DFT results

(511) AlZnHf surface (Cmmm) | r2SCAN meta-GGA | work function φ 4.03 eV
V2TaC (Cmcm), dilute B solute | r2SCAN meta-GGA | solution energy of B on the C site -1.79 eV | solution energy of B on the C site at saturation 0.09 eV | relaxation volume of B on the C site 2.5 Å³
pyrochlore yttrium dititanate | HSE06 hybrid DFT | calculated smallest valence-to-conduction band separation at the same k-point 4.53 eV
Ti7ReCo16Ge8 (Fm-3m) | r2SCAN meta-GGA | maximum on-site magnetic moment 1.30 μ_B | Js 0.56 T | magnitude of the spin polarisation of the Fermi-level density of states 100 % | energy change from FM to the most stable non-FM ordering 65 meV per magnetic atom
monoclinic sodium metathioantimonite (C2/c), point defect V_S | the study of a defect (r²SCAN, against HSE06's band edges) | defect formation energy at mid-gap under the most favorable growth conditions 0.99 eV
AlC4N2H4Br3 (C2/c), (112) surface | r²SCAN+D4 | E_surf 0.19 J/m²
ZnIrHf (Pnma) | r²SCAN, from the Fermi surface | mean free-carrier plasma frequency ωpl 3.72 eV
Bi4Au2Sr (P42/mnm) | r²SCAN+rVV10 | compression modulus 59 GPa
Pd15TaSe32 (P1) | r2SCAN meta-GGA | shear modulus 19 GPa | Young modulus 50 GPa
(010) In8Ba8O19 surface (Cm) | r2SCAN meta-GGA | E_surf 0.93 J/m²
(010) Zr6MgN surface (P-1) | r2SCAN meta-GGA (remark: on (010), with the saddle 0.90 eV below the gas) | DFT-r2SCAN reaction barrier for H2O dissociation starting from the free molecule and clean surface 0.00 eV
TaCaN2 (R-3m) | r2SCAN meta-GGA | formation energy per atom -1.43 eV atom⁻¹; vs experiment: formation enthalpy -643.7 kJ/mol (powder, high-temperature oxide melt drop solution calorimetry)
(001) Bi2CaSe2F4 surface (I4/mmm) | r2SCAN meta-GGA | E_surf 0.33 J/m²
Zn5V4 (I4/mmm), face: (0 0 1) | r²SCAN, with faces that a learned potential relaxed and DFT didn't | 5 nm particle formation energy from slabs optimized with a machine learning potential rather than DFT 0.134 eV atom⁻¹
(110) Pd2La2O7 surface (Fd-3m) | r²SCAN+rVV10 (remark: may be polar) | E_surf 1.52 J/m²
Th2C2S (C2/c) | r2SCAN meta-GGA | shear modulus 59 GPa | Young modulus 150 GPa